DFT results

HSE06+D3 run on AlBrI2 (P-1), at 4 GPa finished: V/N = 31.3 Å3/atom
PET-OMAD-S (machine-learned potential) run on Hf2PdAs4 (P-4m2) finished: V/N = 18.3 Å3/atom
DFT-r2SCAN run on Pb₂Si₆C₇Ge (R3m) finished: V/N = 13.3 Å3/atom
PET-OMat-S+D3(BJ) (machine-learned potential) run on InGa₃Al₃As₇ (R3m) finished: V/N = 23.6 Å3/atom
HSE12 run on Sr₄Te₃ (R3̄m), -1.6% uniaxial deformation along [11̄00] finished: V/N = 40.9 Å3/atom
OFR2 run on BaIrPtO₆ (P312), ε_biax = +1% in the (0001) plane finished: V/N = 15.2 Å3/atom
r²SCAN+D3(BJ) run on N2Se3O (Cc) finished: V/N = 19.5 Å3/atom
DFT-PBEsol run on HfCoIn5 (P4/mmm) finished: V/N = 20.3 Å3/atom
DFT-PBEsol run on Cu₂CdO₄ (I4₁/a) finished: V/N = 10.6 Å3/atom
vdW-DF2 run on bcc Ti finished: V/N = 17.8 Å3/atom [observed: volume = 17.68 Å³/atom (298 K, diffraction)]
PBEsol+D3(BJ)-ATM run on CaOF (C2/m), ε_biax = +2.4% in the (001) plane finished: V/N = 12.9 Å3/atom
r²SCAN+rVV10 run on VSeSN₃Cl₂ (P1̄) finished: V/N = 18.5 Å3/atom
DFT-r2SCAN run on Ga₈In₄AsPSb₁₀ (Cm) finished: V/N = 29.7 Å3/atom
DFT (LDA) run on In₃Se₂S (P3m1) finished: V/N = 26.7 Å3/atom
MACE-MPA-0 (machine-learned potential) run on FeRh₄ZnSn₂ (P4/mmm) (remark: not the ground state) finished: V/N = 15.4 Å3/atom
SevenNet-0+D3(BJ) (machine-learned potential) run on In₂ScAlO₆ (C2/m) finished: V/N = 11.2 Å3/atom
DFT-r2SCAN run on VMnFeGa (P4₂/mmc) (remark: doubtful: the cell isn't fully relaxed) finished: V/N = 12.3 Å3/atom
DFT-PBEsol run on VTaNbN₃ (P3m1), at a pressure of 6 GPa finished: V/N = 9.7 Å3/atom
DFT-PBEsol run on Ta₆FeAlGa (P6̄) finished: V/N = 16.4 Å3/atom
DFT-PBEsol run on PtNi₉ (P6̄m2), FM state finished: V/N = 11.1 Å3/atom
SevenNet-l3i5 (machine-learned potential) run on Ni₂AgSn₆ (C2/m) finished: V/N = 22.1 Å3/atom
DFT-PBEsol run on Sc₃GaAl₄N₈ (Cm), ε_biax = +2% in the (010) plane finished: V/N = 12.1 Å3/atom
DFT-HSE06 run on Pu₂SOCl₂ (P4̄m2) finished: V/N = 22.1 Å3/atom
DFT-PBEsol run on Mg₄Pt₃In (P4/mmm) finished: V/N = 16.7 Å3/atom